Computed values

Calculations on Sc2ZnSiO6 [No. 14] with PBEsol yield a unit-cell parameter a of 4.941 Å, a lattice parameter b of 5.284 Å, a unit-cell parameter c of 8.766 Å, a crystal density of 4.857 g/cc, an avg. NN distance rNN of 1.871 Å and an interaxial angle β in the conventional cell of 123.4 degrees. With PBE, we obtain for a sheet of Bi3SbTe6 a unit-cell parameter a of 4.388 Å, a lattice parameter b of 7.616 Å, an avg. NN distance rNN of 3.078 Å, a z_max − z_min of the atomic positions of 7.547 Å, a smallest first-neighbour distance of tellurium of 2.972 Å and a d_max from Te to its first coordination shell of 3.301 Å. Calculations on CaTiO3 [R-3] with PBEsol (remark: doubtful) yield a harmonic mean of the directional hole effective masses of 2.052 m0. With r2SCAN, we obtain for InGaN2 [Pna21] a calculated energy gap of 0.8 eV. As measured, In0.5Ga0.5N (alloy, wurtzite, P63mc) has a band gap of 1.75 eV (film, 295 K, optical absorption).